compound & space group & case & theory & remark & result & measured \\
\hline
hexagonal close-packed iridium & - & - & CHGNet 0.3.0 (machine-learned potential) & - & volume 14.6 Å³/atom & Ir (Fm-3m): volume 14.15 Å³/atom (diffraction) \\
Ru2Ni & P-3m1 & - & DFT (LDA) & - & density of states within about 0.2 eV of the Fermi level 1.343 states/eV per atom; mean Fermi velocity 3.765 10⁵ m/s & - \\
NiTlCs2F6 & Fm-3m & - & DFT-PBEsol & without LO-TO splitting & highest zone-center phonon frequency 436 cm-1 & - \\
C3Si & P-4m2 & +1% biaxial strain in the (001) plane & RPBE & without LO-TO splitting & highest zone-center phonon frequency 1015 cm-1 & - \\
MoWNb2S8 & P-6m2 & uniaxial strain ∥ [11-20]: +0.5% & rev-vdW-DF2 & - & computed band gap 0.00 eV & - \\
CsCl-type HgLa & Pm-3m & - & DFT-PBEsol & without LO-TO splitting & highest zone-center phonon frequency 79 cm-1 & - \\
AlZnScO4 & R3m & - & rigid-ion Morse (force field) & - & volume 10.7 Å³/atom & - \\
Cd3SSeTe & P3m1 & - & Stillinger-Weber (force field) & - & elastic constant C44 26.49 GPa; Poisson's ratio (Hill average) 0.268; longitudinal speed of sound in a polycrystal 3.948 km/s; transverse speed of sound in a polycrystal 2.224 km/s; elastic Debye temperature 240.8 K & - \\
RuCuAl4 & P4/mmm & - & DFT-PBEsol & - & volume 16.4 Å³/atom & - \\
rocksalt lithium hydride & - & uniaxial strain ∥ [111]: +1% & PET-MAD-S 1.6+D3(BJ) (machine-learned potential) & - & volume 7.7 Å³/atom & unstrained LiH (Fm-3m): volume 8.16 Å³/atom (diffraction) \\
Cd6SSe5 & P3m1 & - & DFT-PBE & - & lattice constant a 4.343 Å; lattice constant c 21.27 Å; density 5.265 g/cm³; mean distance to the nearest neighbour 2.646 Å & - \\
Al4Ga2NP5 & P3m1 & - & LAK & doubtful: it includes the strain energy of another functional's geometry & formation energy -0.60 eV/atom & - \\
MoSeTe & P-6m2 & -1.5% biaxial strain in the (0001) plane & PBE+D3(BJ) & - & energy relative to the unstrained cell 6.247 meV/atom; mean in-plane stress, positive in tension -3.023 GPa & - \\
Al2GaPAs2 & I-4m2 & at p = 2 GPa & DFT-r2SCAN & - & volume 21.5 Å³/atom & - \\
Ba3S2Se & P-6m2 & - & HSE06@PBE & - & computed band gap 2.94 eV & - \\
Zn6SSe5 & Cm & - & PET-OMAD-S (machine-learned potential) & - & lowest optical phonon at the zone centre (negative if imaginary) 53.35 cm⁻¹ & - \\
barium monoferrite (BaFe2O4) & Cm & - & PBE+U & - & formation energy -2.18 eV/atom & - \\
Hf3Se5S & - & 2D sheet & DFT-PBE & - & hole mass (harmonic mean over directions) 0.196 m_e & - \\
platinum monoboride (PtB) & Pnma & in the unit cell of CoB & DFT-r2SCAN & - & computed band gap 0.00 eV & - \\
TaSiC2 & P3m1 & - & DFT-PBE & - & density of states within about 0.2 eV of the Fermi level 0.487 states/eV per atom; mean Fermi velocity 3.309 10⁵ m/s & - \\
H2ZnSO5 & P-1 & (100) plane strained biaxially by -1.2% & DFT-r2SCAN & - & computed smallest direct gap 5.277 eV & - \\
B2NP & Cm & -0.75% biaxial strain in the (001) plane & DFT-PBE & - & mean electron effective mass 0.47 m_e & - \\
Zr4HfS5Se5 & P3m1 & - & PBE+D3(BJ) & - & volume 22.9 Å³/atom & - \\
GeSiC2 & P3m1 & - & GW (G₀W₀@PBEsol) & - & computed smallest direct gap 4.790 eV & - \\
Tl2SbBi & P4/mmm & - & DFT (LDA) & - & density of states within about 0.2 eV of the Fermi level 0.472 states/eV per atom; shear modulus (Hill average) 14.17 GPa; Young's modulus (Hill average) 38.75 GPa & - \\
rubidium hexafluoroantimonate (RbSbF6) & R-3 & - & DFT-PBE & - & volume 17.3 Å³/atom & - \\
titanium dioxide (TiO2) & P3221 & - & GW (G₀W₀@PBE) & - & computed band gap 5.64 eV & TiO2 (phase not stated): band gap 3.2 eV (bulk) \\
sodium chloride (NaCl) & - & - & GW (G₀W₀@PBE) & - & computed band gap 7.99 eV & band gap 8.5 eV (rock-salt, approximate) \\
Sb2SeTe2 & - & 2D sheet, biaxially strained in plane by -0.8% & DFT-r2SCAN & doubtful & electron affinity 3.94 eV & - \\
ZnFe2Cs3F9 & P63/mmc & - & DFT-r2SCAN & - & largest spin moment on one atom 3.690 μB & - \\
ZrHf2Nb2N5 & Imm2 & on the lattice of ZrRu2Nb2N5 & DFT-PBEsol & - & density of states within about 0.2 eV of the Fermi level 0.376 states/eV per atom & - \\
Co2Rh12Sr5C10 & Fmmm & - & DFT-PBE & - & volume 13.2 Å³/atom & - \\